Simulation summary

Q: What does HSE12 give for kesterite AgCuZnSnSe4?
A: The calculated band gap is 1.23 eV.
In experiments on AgCuZnSnSe4 (alloy, I-4), the band gap is 1.12 eV (film).

Q: What does DFT-HSE06 give for C4 Ge1 Si3 (P-4m2) (under uniaxial strain of +3% in the [001] direction)?
A: The calculated band gap is 2.07 eV.

Q: What does HSE06+D3(BJ) give for Ga1 I2 (C2/m)?
A: The calculated band gap is 2.24 eV.

Q: What does mBEEF give for O1 Sb1 Se1 (I4/mmm) (lattice fixed to that of SbSO)?
A: The calculated band gap is 0.00 eV.